α-TeO2
functional: HSE06
computed least direct gap: 4.21 eV
density: 5.75 g/cm³
energy above competing phases: 17 meV/atom
experiment: smallest direct gap 3.79 eV (alpha-TeO2 (paratellurite), powder, diffuse reflectance spectroscopy), density 6.018 g/cm³ (paratellurite, X-ray)

(0 7 1)-oriented Zr5Pt2Au3In3Sn2 surface (space group Imm2)
functional: r²SCAN
remark: may be polar
surface energy: 1.65 J/m²